Computed values

With r2SCAN, we obtain for Sc$_{2}$Sr$_{2}$O$_{5}$ (Ima2) a volume per atom of 14.9 Å³/atom.

With r²SCAN+U, we obtain for GeV$_{2}$O$_{6}$ (P4$_{2}$/mnm) a volume per atom of 9.6 Å³/atom.

Calculations on Pt$_{2}$CaB (P6$_{2}$22) with r2SCAN yield a volume per atom of 16.2 Å³/atom.

With r2SCAN, we obtain for W$_{7}$Zr (Im$\bar{3}$m) a volume per atom of 16.4 Å³/atom.

Calculations on Ir$_{2}$Tb$_{3}$Ge$_{3}$ (Cmcm) with r2SCAN yield a volume per atom of 20.2 Å³/atom.

With r2SCAN, we obtain for B1 lanthanum monotelluride a volume per atom of 34.3 Å³/atom. Experimentally, it has a volume of 33.32 Å³/atom (diffraction).

Calculations on Y3InN (Pm-3m) with r2SCAN yield a volume per atom of 22.2 Å³/atom.

With r2SCAN, we obtain for 2H-barium nickelate a volume per atom of 13.2 Å³/atom. As measured, it has a volume of 13.20 Å³/atom (diffraction).

With r²SCAN+rVV10, we obtain for Rb2Na4Co2O5 (P42/mnm) a volume per atom of 15.7 Å³/atom. In the lab, it shows a volume of 16.47 Å³/atom (diffraction).

Calculations on AgCaPO$_{4}$ (Cmcm) with r2SCAN yield a volume per atom of 12.8 Å³/atom.

With r²SCAN+U, we obtain for CaCrF6 (R-3) a volume per atom of 14.3 Å³/atom. Experiment gives CaCrF6 (R-3) a volume of 14.54 Å³/atom (diffraction).

Calculations on LaSrTe$_{2}$ (R$\bar{3}$m) with r2SCAN yield a volume per atom of 35.6 Å³/atom.

Calculations on PbLiF$_{5}$ (C2/c) with r²SCANh yield a volume per atom of 15.2 Å³/atom.

Calculations on Zn$_{3}$Co (I4/mmm) with r2SCAN yield a volume per atom of 12.7 Å³/atom.

Calculations on ZnAsP (I2$_{1}$2$_{1}$2$_{1}$) with r2SCAN yield a volume per atom of 20.0 Å³/atom.

With r2SCAN, we obtain for MnZnCdTe$_{3}$ (Imm2) a volume per atom of 31.6 Å³/atom.